monoclinic Bi4SeSTe4 in C2/m, ordered C2/m structure with 67% unlike-atom pairs by r2SCAN+D3(BJ) → formation energy per atom -0.30 eV per atom
CrRhF6 in P-31c by DFT (r2SCAN) → hole effective mass m_h* harmonically averaged over directions 4.458 m₀, maximum site-projected spin moment 2.838 μ_B
tetragonal Cr3FeAl4 in P4/mmm by DFT (r2SCAN) (remark: not the ground state) → cell volume per atom 13.5 Å3/atom
Ag2HgSnSe4 in Pmn21, +2% uniaxial strain along [001] by SOGGA → cell volume per atom 27.1 Å3/atom; vs measured: unstrained Ag2HgSnSe4 (Pmn21): volume = 27.13 Å³/atom (diffraction)
hexagonal NaCuSe in P6_3/mmc by PET-OMAD-S (machine-learned potential) → formation energy per atom -0.59 eV per atom
trigonal Rh2Mg2Sn in P-3m1 by DFT (r2SCAN) → bulk elastic modulus 106 GPa
monoclinic MnTiVSe4 in Cm, spiral order, spins rotating in 90° steps by DFT-PBEsol → computed band gap E_g 0.00 eV
monoclinic CuNCO in P2_1/m, -0.75% biaxial strain parallel to (001) by GW (G0W0@HSE06) → computed minimum direct band gap 5.103 eV
monoclinic ZrPtSe3Te in Cm, under an applied pressure of 1 GPa by r2SCAN+D3(BJ) → cell parameter a 13.99 Å, b-axis length 3.733 Å, unit cell dimension c 6.254 Å, calculated density 7.348 g/cm3, mean nearest-neighbour distance 2.577 Å, shortest Se–neighbor distance in the first coordination shell 2.528 Å
monoclinic TiZrO4 in C2/m, +1.5% strain applied along the [001] axis by PET-OMat-S (machine-learned potential) → energy relative to the unstrained structure 1.464 meV atom⁻¹, uniaxial tensile stress (negative in compression) 2.272 GPa
orthorhombic Ta2NbW5 in Cmmm by DFT (r2SCAN) → cell volume per atom 16.5 Å3/atom
CaLaMn4Ge4 in P4/mmm by PBEsol+SOC → density of states within about 0.2 eV of the Fermi energy 0.692 states/eV per atom, maximum site-projected spin moment 2.104 μ_B, maximum absolute site-resolved orbital moment m_orb 0.024 μ_B
Ca3MgGe6 in Pm by hybrid DFT (HSE06) → density of states within about 0.2 eV of the Fermi energy 0.102 states/eV per atom
P2-type NaCoO2, sheared by +4.5% between the [1-100] and [0001] axes by B3PW91 → computed band gap E_g 4.04 eV
cubic WNi7 in Fm-3m, +1.6% strain applied along the [111] axis by DFT-PBEsol (remark: doubtful) → magnetization M 0.04 μ_B/atom
monoclinic TiSnS2Se2 in C2/m, +0.8% biaxial strain parallel to (100) by DFT (r2SCAN) → density of states within about 0.2 eV of the Fermi energy 0.192 states/eV per atom
Cs2TiI3Cl3 in Fmm2 by G0W0+BSE → binding energy E_b of the lowest-energy direct exciton 1.182 eV, optical gap (lowest bright exciton) 2.104 eV
Ti4Mn in I4/m by BEEF-vdW (remark: doubtful: it includes the strain energy of another functional's geometry) → formation energy per atom -0.12 eV per atom
tetragonal Ba2ScTaO6 in P4/mmm by DFT (r2SCAN) (remark: doubtful) → hole effective mass m_h* harmonically averaged over directions 1.700 m₀
triclinic C3S8 in P-1, under an applied pressure of 6 GPa by r2SCAN+rVV10 → cell volume per atom 16.5 Å3/atom; vs measured: C3S8 (P-1) at ambient pressure: volume = 20.98 Å³/atom (diffraction)
rhombohedral Na2Cd2PSb in R3m by DFT (LDA) → computed band gap E_g 0.00 eV
trigonal MgBeHg4Se6 in P3m1 by SevenNet-0 (machine-learned potential) → c44 10.25 GPa, ν_VRH 0.384, isotropic aggregate V_P 3.069 km/s, polycrystalline transverse sound velocity 1.333 km/s, θ_D from the mean sound velocity 148.1 K
orthorhombic Ti2CoRuGe2 in Pmc2_1 by mBEEF → computed band gap E_g 0.00 eV
monoclinic PuGe2 in C2/c, +2.25% strain applied along the [001] axis by optB86b-vdW+SOC (remark: doubtful: the cells may differ in a second way, such as a distortion that only some of them made, so their differences needn't come from the stated change) → density of states within about 0.4 eV of the Fermi energy 1.667 states/eV per atom
triclinic LaNa2BiS4 in P-1 by r2SCANh → computed minimum direct band gap 3.511 eV
Ir4P4Se3S in R3 by WC → computed minimum direct band gap 1.993 eV
trigonal RbCrTe2O8 in P-3 by CHGNet 0.3.0 (machine-learned potential) → wavenumber of the lowest-lying optical phonon at the Brillouin zone centre (negative if imaginary) 41.61 cm⁻¹
monoclinic Li2Sn3SiTe6 in C2/m by hybrid DFT (HSE06) → computed band gap E_g 0.00 eV
monoclinic Rb2NbBr6 in C2/m by DFT-PBEsol → cell volume per atom 31.6 Å3/atom
orthorhombic C6H13ClN2 in Cmc2_1 by r2SCAN+D3(BJ) → wavenumber of the lowest-lying optical phonon at the Brillouin zone centre (negative if imaginary) -33.61 cm⁻¹
monoclinic Tl2Te5 in C2/m by DFT (r2SCAN) → density of states within about 0.2 eV of the Fermi energy 0.052 states/eV per atom
NbMnFeGa in P-43m, on the lattice of VMnFeGa by DFT-PBEsol (remark: doubtful) → magnetization M 0.22 μ_B/atom